Q: What does PBEsol give for SrAl₃Si in I4mm, no. 107 (remark: without LO-TO splitting)?
A: The top zone-centre optical mode is 374 1/cm.

Q: What does r2SCAN give for ScNaS₂ in R3̄m, no. 166 (in the unit cell of ScCuS₂)?
A: The average nearest-neighbour interatomic distance is 2.342 angstrom and the average of the 2 shortest interatomic distances from the Na site is 2.290 angstrom.

Q: What does MS-B86bl give for Sn₂InN in R3m, no. 160?
A: The mean atomic volume is 21 Å^3/atom.

Q: What does PET-OMat-S (machine-learned potential) give for Zr₂AuGa in P4/mmm, no. 123?
A: The B0 is 115 GPa.

Q: What does PET-OMat-S (machine-learned potential) give for Y₂AuCu₃ in P4mm, no. 99?
A: The B0 is 87 GPa.

Task: estimate the LDA result for ZnCdTe2 in Pmc21.
Answer: mean atomic volume 30 Å^3/atom

Q: What does HSE06 give for AuIn in P1̄, no. 2?
A: The computed VBM–CBM gap is 0.0 eV.
In the lab, AuIn (phase not stated) shows a band gap of 0 eV (a metal, no gap).

Q: What does PBEsol give for Li₂ZnSi in F4̄3m, no. 216?
A: The B0 is 61 GPa.

Task: estimate the PBEsol result for ordered Cd₀.₄Zn₀.₆Te in I4̄m2, no. 119 (sheared by +2.4% between the [100] and [001] axes) (remark: without LO-TO splitting).
Answer: top zone-centre optical mode 190 1/cm

Q: What does r2SCAN give for Mg₄Pt₃AuAlGa in P1, no. 1?
A: The Al–neighbour distance averaged over the 4 closest atoms is 2.484 angstrom.

Q: What does SOGGA11 give for V₅Cu in Cmmm, no. 65?
A: The mean atomic volume is 14 Å^3/atom.

Task: estimate the r2SCAN result for tetragonal strontium hafnate.
Answer: a 5.743 angstrom, c-axis lattice parameter 8.294 angstrom, crystallographic density Dx 7.628 g/cc, average nearest-neighbour interatomic distance 2.183 angstrom, distance from oxygen to the closest atom in its first coordination shell 2.074 angstrom and maximum first-shell bond length around oxygen 2.077 angstrom
Measurements on SrHfO3 (perovskite) find a density of 7.74 g/cm³ (from unit-cell volume).

Q: What does r2SCAN give for Nb₂VRh in Ama2, no. 40?
A: The density of electronic states g(E) within roughly 0.2 eV on either side of the Fermi level is 0.728 states/eV per atom.

Task: estimate the r2SCAN result for WIr₃ in Pm3̄m, no. 221.
Answer: ρ(300 K) 20 μΩ cm

Q: What does PET-OMat-S+D3(BJ) (machine-learned potential) give for InGa₄PAs₄ in R3m, no. 160 (under an applied pressure of 3 GPa)?
A: The min. optical phonon freq. at Γ (imag. as negative) is 29.31 1/cm.

Q: What does r2SCAN give for Nb₄ZnC₂S in P6̄m2, no. 187?
A: The ρ(300 K) is 55 μΩ cm.

Q: What does AFQMC give for CsKH₂Cl₄ in I422, no. 97?
A: The E_coh is 2.898 eV per atom.

Task: estimate the PBEsol result for Mg₂VO₃ in C2/m, no. 12.
Answer: formation energy -2.4 eV per atom

Task: estimate the rSCAN result for Hf₂NbZn in P4/mmm, no. 123.
Answer: formation energy -0.1 eV per atom

Task: estimate the r2SCAN result for SrAgTeCl in P4/nmm.
Answer: min. optical phonon freq. at Γ (imag. as negative) 22.15 1/cm, direction-averaged optical dielectric constant 5.964 and static refractive index n(0) averaged over directions 2.442

Q: What does mTASK give for SrAg₆F₈ in R3̄, no. 148?
A: The computed VBM–CBM gap is 2.1 eV.

Q: What does PBEsol give for Na2CrSnI6 in R3?
A: The crystallographic density Dx is 4.579 g/cc, the average nearest-neighbour interatomic distance is 2.915 angstrom, the a is 7.729 angstrom, the c-axis lattice parameter is 20.57 angstrom and the average of the 6 shortest interatomic distances from the Cr site is 2.821 angstrom.

Q: What does DD-r2SCANH give for r-boron nitride?
A: The computed VBM–CBM gap is 6.4 eV.
In experiments on it, the optical gap is 5.95 eV (3-layer polytype, 8 K, micro-photoluminescence).

Q: What does r2SCAN give for ScTiCu₂ in Pmma, no. 51?
A: The magnetization M is 0.1 Bohr magnetons per atom.

Q: What does LDA give for KNa₄CuO₂Se in P4/mmm, no. 123?
A: The computed lowest direct band-gap energy E_dir is 1.874 eV.

Q: What does PET-OMat-S (machine-learned potential) give for In₄NP₂As in P4̄m2, no. 115?
A: The polycrystalline shear modulus in the Voigt-Reuss-Hill approximation is 32.17 GPa, the E_Hill is 82.72 GPa, the C11 is 117.7 GPa, the C12 is 29.93 GPa, the C13 is 49.52 GPa and the C33 is 86.69 GPa.

Q: What does BEEF-vdW give for Ga₅AlN₄Sb₂ in P3m1, no. 156 (remark: doubtful)?
A: The density of electronic states g(E) within roughly 0.4 eV on either side of the Fermi level is 0.225 states/eV per atom.

Q: What does r2SCAN+D3(BJ) give for Pt₃SeS₅ in R3, no. 146?
A: The mean atomic volume is 19 Å^3/atom.

Q: What does PET-OMat-S (machine-learned potential) give for RuNiMgGa in F4̄3m, no. 216 (in the unit cell of RuNiZnGa)?
A: The min. optical phonon freq. at Γ (imag. as negative) is 194.2 1/cm.

Task: estimate the OFR2 result for BaPtH4 in Immm.
Answer: average electron effective mass 0.33 m_e

Task: estimate the r2SCAN result for Ba₂HfPtO₆ in Fm3̄m, no. 225.
Answer: mean atomic volume 14 Å^3/atom

Q: What does PBEsol give for Mg₅InGa in P4/mmm, no. 123 (remark: doubtful: the k-mesh, or the interpolation on it, may be too coarse)?
A: The density of electronic states g(E) within roughly 0.2 eV on either side of the Fermi level is 0.338 states/eV per atom.